{"formula": "ScMn6Zn2Ge4", "sg": "P6/mmm", "xc": "DFT (r2SCAN)", "net magnetic moment [μB per atom]": 0.00}
{"formula": "In2BaSb2", "sg": "P63/mmc", "xc": "DFT (r2SCAN)", "formation energy [eV per atom]": -0.68}
{"formula": "WV2O6", "sg": "P42/mnm", "xc": "DFT (r2SCAN)", "volume [Å³ per atom]": 10.5, "measured": "volume 10.55 Å³/atom (diffraction)"}
{"formula": "CuK3Te2", "sg": "R32", "xc": "DFT (r2SCAN)", "density [g/cm³]": 2.97, "energy above competing phases [meV/atom]": 119, "cohesive energy [eV/atom]": 2.68}
{"formula": "Co6Lu2Gd", "sg": "P-1", "xc": "DFT (r2SCAN)", "density [g/cm³]": 10.50, "energy above competing phases [meV/atom]": 6, "cohesive energy [eV/atom]": 4.72, "states at Fermi level [per eV per atom]": 0.64}
{"formula": "Y2Re2Si2B", "sg": "I4/mmm", "xc": "DFT (r2SCAN)", "formation energy [eV per atom]": -0.56}
{"formula": "RuSr3N3", "sg": "P63/m", "xc": "DFT (r2SCAN)", "density [g/cm³]": 4.87, "energy above competing phases [meV/atom]": -24, "cohesive energy [eV/atom]": 4.44, "states at Fermi level [per eV per atom]": 0.18}
{"formula": "IrRh4", "sg": "P-3m1", "xc": "DFT (r2SCAN)", "bulk modulus [GPa]": 301}
{"formula": "Zr3Yb2O8", "sg": "C2/m", "xc": "hybrid DFT (HSE06)", "calculated least direct gap [eV]": 1.21}
{"formula": "GeSi7", "sg": "I-42m", "xc": "DFT-PBE", "calculated band gap [eV]": 0.51}
{"formula": "Na4BO3Cl", "sg": "R3m", "xc": "DFT-PBE", "net magnetic moment [μB per atom]": 0.00}
{"formula": "AuCs2As", "sg": "P3121", "xc": "DFT (r2SCAN)", "formation energy [eV per atom]": -0.58}
{"formula": "AlInCs2H6", "sg": "Fm-3m", "xc": "DFT (r2SCAN)", "density [g/cm³]": 4.06, "energy above competing phases [meV/atom]": 127, "cohesive energy [eV/atom]": 2.30}
{"formula": "BaHfN2", "sg": "P4/nmm", "xc": "hybrid DFT (HSE06)", "calculated least direct gap [eV]": 2.36, "density [g/cm³]": 7.99, "energy above competing phases [meV/atom]": -114, "measured": "smallest direct gap 2.18 eV (298 K, diffuse reflectance)"}
{"formula": "MnPrO3", "sg": "Pnma", "xc": "r²SCAN+U fit to orders", "magnon bandwidth by the fit to orders [meV]": 164, "Curie-Weiss temperature by the fit to orders [K]": 622, "spin-wave stiffness by the fit to orders [meV Å²]": 190, "measured": "Curie-Weiss temperature 5 K (antiferromagnetic sample with about 4% Mn4+)"}
{"formula": "K3VSnAs4", "sg": "P21", "xc": "DFT (r2SCAN)", "shear modulus [GPa]": 9, "Young's modulus [GPa]": 23}
{"formula": "Hg2Hf2Sc", "sg": "I4/mmm", "xc": "DFT (r2SCAN)", "largest atomic moment [μB]": 0.21, "magnetisation [T]": 0.03, "size of the spin polarisation at Fermi level [%]": 37, "lead of parallel spins over the best other order [meV per magnetic atom]": 0.0}
{"formula": "CsMoCl4", "sg": "C2/m", "xc": "r²SCAN+U+rVV10", "density [g/cm³]": 3.72, "energy above competing phases [meV/atom]": 96}
{"formula": "VMnSe2", "sg": "P-3m1", "xc": "hybrid DFT (HSE06)", "calculated least direct gap [eV]": 2.79}
{"formula": "B2CO5", "sg": "C2", "case": "spin polarization neglected", "xc": "DFT-PBE", "formation energy [eV per atom]": -1.81}
{"formula": "CaP2O3N2", "sg": "Pmc21", "xc": "DFT-PBE", "density [g/cm³]": 2.76, "cohesive energy [eV/atom]": 5.37}
{"formula": "CuCs4O4", "sg": "C2/m", "xc": "DFT (r2SCAN)", "formation energy [eV per atom]": -1.09}
{"formula": "TiWN2", "sg": "P63/mmc", "xc": "DFT (r2SCAN)", "density [g/cm³]": 11.01, "cohesive energy [eV/atom]": 6.53, "states at Fermi level [per eV per atom]": 0.509}
{"formula": "LaNiGe", "sg": "I41md", "xc": "DFT (r2SCAN)", "formation energy [eV per atom]": -0.77}
{"formula": "BaTeO4", "sg": "C2/c", "xc": "diffusion Monte Carlo on cohesion (with LDA's fixed nodes)", "cohesive energy by diffusion Monte Carlo [eV per atom]": 4.29}
{"formula": "HgBe2CrF6", "sg": "C2/m", "xc": "r²SCAN+U", "density [g/cm³]": 4.30}
{"formula": "V2BrCl3", "sg": "R-3m", "xc": "hybrid DFT (HSE06)", "calculated least direct gap [eV]": 4.13}
{"formula": "SnAg2Li2", "sg": "R3m", "xc": "DFT (r2SCAN)", "volume [Å³ per atom]": 17.5}
{"formula": "TiSr3O5", "sg": "C2", "xc": "DFT (r2SCAN)", "density [g/cm³]": 4.95, "energy above competing phases [meV/atom]": 22, "cohesive energy [eV/atom]": 5.94}
{"formula": "FeNa3F5", "sg": "C2/c", "xc": "r²SCAN+U", "formation energy [eV per atom]": -2.72}
{"formula": "Li4ZrTiO6", "sg": "C2/m", "xc": "DFT (r2SCAN)", "net magnetic moment [μB per atom]": 0.00}
{"formula": "Ni12B6Sb", "sg": "R-3m", "xc": "DFT-PBE", "volume [Å³ per atom]": 10.2}